| compound | symmetry | system | theory | remark | result | experimental value |
|---|---|---|---|---|---|---|
| SnMnO₄ | P2₁/c | - | HSE06 | - | calculated Eg^dir 2.757 eV; largest single-site spin moment (m_max) 2.952 μB | - |
| Sr3PbTi2O9 | P-3m1 | - | GGA-PBEsol | - | calculated Eg^dir 2.699 eV | - |
| GeH₂F₂ | C2/m | - | LDA | doubtful: it relaxed to a cell whose proportions differ from the given one's by over 8% | calculated Eg^dir 3.180 eV | - |
| ZrSe3 | P21/m | +3% biaxial strain in the (001) plane | r2SCAN-L | - | calculated Eg^dir 1.037 eV | - |
| SnSe₂ | P3̄m1 | on the lattice of SnS2 | HSE06 | - | calculated Eg^dir 1.921 eV | unstrained SnSe2 (CdI2 type, P-3m1): smallest direct gap = 1.97 eV (single crystal, 77 K, allowed direct transitions, optical absorption edge) |
| Ca₂ScBiO₆ | Fm3̄m | - | DD-r2SCANH | - | calculated Eg^dir 5.019 eV | - |
| Rb₂CuAuCl₂Br₄ | I4/mmm | at 0.5 GPa | evGW0@PBEsol | - | calculated Eg^dir 1.084 eV | - |
| WCl₆ | R3̄ | at 3 GPa | HSE06+D3 | - | calculated Eg^dir 2.456 eV; hole eff. mass (directional harmonic avg.) 0.863 mₑ | - |
| In4Ga4Se7Te | P3m1 | - | HSE06+D3(BJ) | - | calculated Eg^dir 1.073 eV | - |
| MgBe₃Se₄ | P4̄3m | +3% biaxial strain in the (001) plane | B1WC | - | calculated Eg^dir 3.287 eV; energy relative to the unstrained structure 10.40 meV atom⁻¹; mean biaxial stress (tension positive) 2.887 GPa | - |
| SrLaCuS₃ | Cmcm | +1.6% uniaxial strain along [010], other dimensions held | HSE06 | - | calculated Eg^dir 2.560 eV | unstrained SrLaCuS3 (alloy, Pnma): band gap = 1.86 eV (diffuse reflectance) |
| CuC₂N₃ | Pnma | +1% biaxial strain in the (001) plane | HSE06 | doubtful: it relaxed to a cell whose proportions differ from the given one's by over 8% | calculated Eg^dir 4.767 eV; energy relative to the unstrained structure -0.037 meV atom⁻¹; mean biaxial stress (tension positive) -0.015 GPa | - |
| ordered In₀.₅Ga₀.₅As | P3m1 | - | HSE06 | - | calculated Eg^dir 0.397 eV | In0.5Ga0.5As (alloy, F-43m): band gap = 0.75 eV |
| CdPtF₆ | P3̄1c | - | LDA | - | calculated Eg^dir 2.035 eV | - |
| CdHg3MgTe5 | R3m | at 1.5 GPa | HSE06 | - | calculated Eg^dir 0.597 eV | - |
| ZnSnCl₆ | R3̄ | -1.5% biaxial strain in the (0001) plane | WC | - | calculated Eg^dir 1.822 eV | - |
| SnCd₃SeTe₃ | Amm2 | +1.5% shear strain between [100] and [010] | HSE06 | - | calculated Eg^dir 1.437 eV; energy relative to the unstrained structure 0.239 meV atom⁻¹; shear stress 0.165 GPa | - |
| Pb4STe3 | P4/mmm | - | GGA-PBEsol | doubtful: the gap is so narrow that the bands may be crossed or inverted | calculated Eg^dir 0.086 eV | - |
| HfPt₂S₂Se₄ | P3̄m1 | on the lattice of TiPt2S2Se4 | N12-SX | - | calculated Eg^dir 1.198 eV | - |
| HfZrTiSiS₈ | I4̄ | - | HSE06 | - | calculated Eg^dir 1.292 eV | - |
| ordered Cs₀.₅K₀.₅InF₃ | R3 | +2.4% biaxial strain in the (10-10) plane | HSE06 | - | calculated Eg^dir 4.415 eV | - |
| C₆H₉N₃S₂ | P2₁ | +3% biaxial strain in the (001) plane, other dimensions held | LDA | - | calculated Eg^dir 1.787 eV | - |
| FeC₄O₄ | Ibam | on the lattice of RuC4O4 | rev-vdW-DF2 | - | calculated Eg^dir 1.640 eV | - |
| fluorite-type MgF2 | Fm-3m | - | HSE06 | - | calculated Eg^dir 9.347 eV | MgF2 (P42/mnm): band gap = 12.4 eV (reflectance) |